DFT results

DFT-PBE gives monoclinic BiMn2VO7 in Cm a mean atomic volume of 12.6 Å³ per atom.
AM05 predicts that NiAs-type scandium monotelluride (+2% isotropic strain within the (0001) plane) has a mean atomic volume of 25.1 Å³ per atom.
PET-OMat-S (machine-learned potential) gives monoclinic Sn3Si3N8 in Pm (+1.2% isotropic strain within the (010) plane) a mean atomic volume of 13.8 Å³ per atom.
PBE+D3(BJ) predicts that MoSSe in P-3m1 has a mean atomic volume of 18.5 Å³ per atom.
PET-MAD-S 1.6 (machine-learned potential) gives orthorhombic In2GaN3 in Imm2 a mean atomic volume of 14.1 Å³ per atom.
PBE+U gives cubic Gd3Ag2Cd6 in Im-3m a mean atomic volume of 24.2 Å³ per atom.
DFT-PBE gives chalcopyrite copper gallium selenide a mean atomic volume of 22.6 Å³ per atom. When CuGaSe2 (I-42d) is measured, the volume is 21.76 Å³/atom (293 K, diffraction).
DFT (LDA) gives cubic RbSbP2 in Fd-3m a mean atomic volume of 45.2 Å³ per atom.
DFT (LDA) gives monoclinic Hg11Ga4P4Cl16 in C2/m a mean atomic volume of 27.4 Å³ per atom. As measured, Hg11Ga4P4Cl16 (C2/m) has a volume of 29.07 Å³/atom (293 K, diffraction).
DFT (r2SCAN) gives ScInN2 in P3m1 (-1% biaxial strain in the (0001) plane) a mean atomic volume of 14.8 Å³ per atom.
DFT (r2SCAN) predicts that orthorhombic WSiO4 in Pnc2 has a mean atomic volume of 9.3 Å³ per atom.
DFT-PBE gives monoclinic HfZrSi8C10 in Cm a mean atomic volume of 11.5 Å³ per atom.
PET-OMat-S (machine-learned potential) predicts that rhombohedral Sn3Si7 in R3m (-2.4% isotropic strain within the (0001) plane) has a mean atomic volume of 23.8 Å³ per atom.
SevenNet-l3i5 (machine-learned potential) predicts that AuAgSn8 in C222 (-0.75% biaxial strain in the (001) plane) has a mean atomic volume of 26.4 Å³ per atom.
DFT-PBE predicts that hexagonal Ni3Pd in P6_3/mmc has a mean atomic volume of 12.1 Å³ per atom.
DFT (LDA) gives hexagonal AlV in P-6m2 (+1.5% isotropic strain within the (0001) plane) a mean atomic volume of 14.0 Å³ per atom.
SevenNet-0 (machine-learned potential) predicts that tetragonal BaRh2P2 in I4/mmm has a mean atomic volume of 20.6 Å³ per atom.
PET-MAD-S 1.6 (machine-learned potential) gives orthorhombic HfZrTiN3 in Imm2 (-1.6% isotropic strain within the (001) plane) a mean atomic volume of 11.0 Å³ per atom.
DFT (r2SCAN) predicts that monoclinic Al3NPSb in Cm (+1.5% [100] uniaxial strain) has a mean atomic volume of 18.7 Å³ per atom.
PET-OMat-S (machine-learned potential) predicts that tetragonal HfZrSi2O8 in I-4m2 (-4.5% isotropic strain within the (110) plane) has a mean atomic volume of 10.7 Å³ per atom.
MACE-MPA-0 (machine-learned potential) gives Ti4CrN5 in R-3m (at 6 GPa) a mean atomic volume of 9.1 Å³ per atom.
DFT (LDA) predicts that ScTaO4 in P2/c (at 10 GPa) has a mean atomic volume of 10.7 Å³ per atom.
DFT-PBE gives NiMn2Se4 in Fd-3m (+1.5% uniaxial strain along [001]) (remark: doubtful) a mean atomic volume of 19.5 Å³ per atom.
EAM (force field) gives monoclinic Ni2Cu3 in C2/m (+1.2% isotropic strain within the (001) plane) a mean atomic volume of 11.8 Å³ per atom.